Simulation summary

We ran GAM on Ca<sub>4</sub>P<sub>2</sub>ClBr (P2/m, #10) and found that its static permittivity is 16.9.
We ran r2SCAN+D3(BJ)-ATM on SnGeO4 (Pmmm) and found that its volume is 10.7 Å³/atom.
When CoSnPb (Ima2, #46) is calculated with GGA-PBEsol, the density of states within about 0.4 eV of the Fermi level is 0.715 states/eV per atom, the shear modulus (Hill average) is 47.21 GPa, the Young's modulus (Hill average) is 122.7 GPa, the highest zone-centre vibration of the computed cell is 195.2 cm⁻¹, the Poisson's ratio (Hill average) is 0.299 and the longitudinal speed of sound in a polycrystal is 3.828 km/s.
We ran rVV10 on TiWSeTe3 (P3m1) and found that its energy of formation is -0.32 eV/atom.
We ran PET-OMAD-S+D3(BJ) (machine-learned potential) on Ga<sub>2</sub>AlNP<sub>2</sub> (I-4m2, #119) (ε_[001] = +1.5%, uniaxial) and found that its volume is 16.6 Å³/atom.
We ran GGA-PBEsol on TaRuC (P-62m, #189) (using the ZrRuC cell parameters) and found that its calculated band gap is 0.00 eV.
When Al<sub>3</sub>In<sub>5</sub> (Amm2, #38) is calculated with HISS, the volume is 22.9 Å³/atom.
When ZrAg<sub>5</sub> (Cmmm, #65) is calculated with HSE06, the lowest optical phonon at the zone centre (negative if imaginary) is 78.36 cm⁻¹.
When Fe<sub>2</sub>As<sub>2</sub>O<sub>7</sub> (C2/m, #12) (using the Fe<sub>2</sub>P<sub>2</sub>O<sub>7</sub> cell parameters) is calculated with PBEsol+U, the net moment is 0.73 μB/atom.
We ran PBEsol on HSE06 bands+SOC on B2NP (I-42d) (-2.4% biaxial strain in the (001) plane) (remark: doubtful) and found that its electron mobility at 300 K (in the strained plane, on average) is 769.6 cm²/(V s) and its hole mobility at 300 K (normal to the strained plane) is 342.6 cm²/(V s).
We ran PET-OMAD-S (machine-learned potential) on La<sub>2</sub>GeSi (Amm2, #38) (remark: without LO-TO splitting) and found that its top optical phonon is 237 cm-1.
When MnFe<sub>2</sub>Sn (Fm-3m, #225) is calculated with r²SCAN (remark: not the ground state), the net moment is 2.00 μB/atom. Experimentally, MnFe2Sn (P63/mmc) has a saturation moment per atom of 1.468 μB (polycrystal, 10 K).
When CaLaBiTe (R3m, #160) is calculated with r²SCAN, the density is 6.087 g/cm³, the mean distance to the nearest neighbour is 3.252 Å, the lattice constant a is 4.654 Å, the lattice constant c is 22.50 Å and the mean distance from the Bi site to its 6 nearest neighbours is 3.240 Å.
We ran GGA-PBEsol on CdAlSiN3 (P21) (remark: without LO-TO splitting) and found that its top optical phonon is 892 cm-1.
When NiAs-type MgSe is calculated with SevenNet-l3i5 (machine-learned potential), the volume is 21.0 Å³/atom.
We ran MS-PBEl on Al<sub>4</sub>PAs<sub>3</sub> (R3m, #160) ((0001) biaxial strain, ε = +2%) and found that its volume is 23.4 Å³/atom.
When La2RuAgC (P4/mmm) is calculated with GGA-PBEsol, the resistivity times mean free path, ρλ (in the basal plane) is 19.01 10⁻¹⁶ Ω m², the resistivity times mean free path, ρλ (along c) is 10.60 10⁻¹⁶ Ω m², the Poisson's ratio (Hill average) is 0.327, the longitudinal speed of sound in a polycrystal is 4.437 km/s, the transverse speed of sound in a polycrystal is 2.250 km/s and the elastic Debye temperature is 269.8 K.
We ran MACE-MPA-0 (machine-learned potential) on La<sub>2</sub>Y<sub>2</sub>O (P4/mmm, #123) and found that its volume is 27.3 Å³/atom.
We ran GGA-PBEsol on Al<sub>2</sub>SnTe (I-42d, #122) and found that its elastic Debye temperature is 252.1 K.
We ran RS-DDH on Ca<sub>4</sub>TeSe<sub>3</sub> (R-3m, #166) and found that its calculated band gap is 2.64 eV.
We ran GGA-PBEsol on AgRuAu<sub>2</sub> (I-4m2, #119) and found that its lowest optical phonon at the zone centre (negative if imaginary) is 116.7 cm⁻¹.
When LaRh<sub>2</sub>B<sub>2</sub>O (I4/mmm, #139) (strained +4.5% in shear between [110] and [001]) is calculated with r²SCAN, the density of states within about 0.2 eV of the Fermi level is 0.334 states/eV per atom, the energy relative to the unstrained cell is 7.393 meV/atom and the shear stress is 4.137 GPa.
When CsRb<sub>2</sub>Au<sub>3</sub>Br<sub>6</sub> (C2/m, #12) (using the CsK<sub>2</sub>Au<sub>3</sub>Br<sub>6</sub> cell parameters) is calculated with GGA-PBEsol, the mean electronic relative permittivity is 2.552 and the long-wavelength refractive index (mean over directions) is 1.598.
When AgCuSc<sub>2</sub>Se<sub>4</sub> (I-42m, #121) (ε_[001] = +1.5%, uniaxial) is calculated with GGA-PBEsol, the volume is 25.0 Å³/atom.
We ran GGA-PBEsol on CdS (P4<sub>2</sub>/mnm, #136) (ε_[110] = -2.4%, uniaxial) and found that its lowest optical phonon at the zone centre (negative if imaginary) is 14.22 cm⁻¹.
We ran r²SCAN on Au2LiZn4 (R-3m) and found that its phonon-limited resistivity at 300 K is 9.4 μΩ cm.
We ran r²SCAN on EuCa2Zn2 (Cmmm) (remark: without LO-TO splitting) and found that its top optical phonon is 175 cm-1.
When Cu<sub>2</sub>PtNi (Pmmm, #47) (using the Ru<sub>2</sub>PtNi cell parameters) is calculated with LDA (remark: doubtful: the average over energy may be far from the value at the Fermi level itself, and can even change the other way), the density of states within about 0.2 eV of the Fermi level is 1.369 states/eV per atom.
When Hf3PbO8 (Immm) (-2% biaxial strain in the (001) plane) is calculated with HSE12, the calculated band gap is 3.82 eV.
When SrSnSe<sub>2</sub> (R-3m, #166) is calculated with r²SCAN, the elastic constant C13 is 36.73 GPa, the elastic constant C33 is 76.45 GPa, the elastic constant C44 is 39.92 GPa, the Poisson's ratio (Hill average) is 0.259, the longitudinal speed of sound in a polycrystal is 4.092 km/s and the transverse speed of sound in a polycrystal is 2.335 km/s.
When K2FBr (R-3m) is calculated with r²SCAN (remark: without LO-TO splitting), the top optical phonon is 181 cm-1.
We ran HSE06 on ScNi2In (Fm-3m) and found that its calculated band gap is 0.00 eV.